Computed values

formula & symmetry & case & functional & remark & result & observed \\
\hline
rhombohedral Ni$_{5}$Li & #155 & - & RPA@PBEsol & doubtful: it includes the strain energy of another functional's geometry & formation energy 0.0 eV per atom & - \\
monoclinic Bi$_{2}$Te$_{3}$ & #5 & - & TASK & - & harmonic average of the effective mass of holes over crystal directions 0.412 m₀ & Bi2Te3 (R-3m): hole mass 0.21 m_e (300 K) \\
hexagonal CuTlO$_{2}$ & #194 & under biaxial strain of +3% in the (0001) plane, other dimensions fixed & SevenNet-l3i5 (machine-learned potential) & - & E$_{strain}$ 14.21 meV atom⁻¹; average in-plane stress (σ$_{xx}$ + σ$_{yy}$)/2 (tensile > 0) 4.464 GPa & - \\
C6F6 & P21/c & - & HSE06+D3(BJ) & - & V/N 13 A^3/atom & C6F6 (I41/a): volume 12.62 Å³/atom (125 K, diffraction) \\
beta-BaB$_{2}$O$_{4}$ & - & +2% axial strain along [0001] at fixed cross-section & HSE06 & - & calculated bandgap energy 6.5 eV & unstrained BaB2O4 (β, R3c): band gap 6.2 eV \\
cubic Cu$_{2}$Pd$_{6}$B & #225 & - & SCAN & - & near-Fermi-level density of states (DOS, window half-width ≈ 0.2 eV) 0.534 states/eV per atom & - \\
trigonal NbTaZn$_{4}$O$_{9}$ & #158 & - & DD-r²SCANH & - & calculated direct band gap 5.118 eV & - \\
cubic Co$_{3}$Zr & #221 & - & r2SCAN & - & largest atomic spin magnetic moment 1.171 Bohr magnetons & - \\
monoclinic ZnCdMg$_{4}$S$_{6}$ & #10 & at a pressure of 2 GPa & optB88-vdW & - & harmonic average of the effective mass of holes over crystal directions 0.802 m₀ & - \\
hexagonal Pb$_{2}$Zr$_{3}$HfAs$_{2}$ & #187 & - & PET-OMat-S (machine-learned potential) & - & G$_{H}$ 29.64 GPa; isotropic Young's modulus in the Voigt–Reuss–Hill (VRH) scheme 80.29 GPa; highest Γ-point phonon frequency of the simulation cell 255.4 cm^-1; energy relative to the P3m1 ordering 0.219 meV atom⁻¹; ν (Hill average) 0.354; polycrystalline longitudinal sound velocity 3.781 km s⁻¹ & - \\
monoclinic Sn$_{2}$Ni$_{2}$SrBa & #8 & - & LDA & - & near-Fermi-level density of states (DOS, window half-width ≈ 0.2 eV) 0.596 states/eV per atom & - \\
cubic Fe$_{2}$HfGe & #225 & - & PBEsol & - & G$_{H}$ 115.2 GPa; isotropic Young's modulus in the Voigt–Reuss–Hill (VRH) scheme 294.2 GPa; stiffness matrix element C11 384.9 GPa; stiffness matrix element C12 136.6 GPa; stiffness matrix element C44 109.7 GPa; ν (Hill average) 0.277 & - \\
cubic GaCo$_{2}$Fe & #225 & - & HSE06 & doubtful: the cells may be in different spin or electronic states, so their differences needn't come from the stated change & bulk modulus B 99 GPa & - \\
As2Se3 & C2/m & at 4.5 GPa & LDA & - & harmonic average of the effective mass of holes over crystal directions 0.167 m₀ & - \\
trigonal Sn$_{2}$InAuNi$_{8}$ & #156 & - & PBEsol & - & near-Fermi-level density of states (DOS, window half-width ≈ 0.4 eV) 0.890 states/eV per atom & - \\
hexagonal Ru$_{3}$PdCo$_{4}$ & #187 & - & MACE-MPA-0 (machine-learned potential) & not the ground state & bulk modulus B 211 GPa & - \\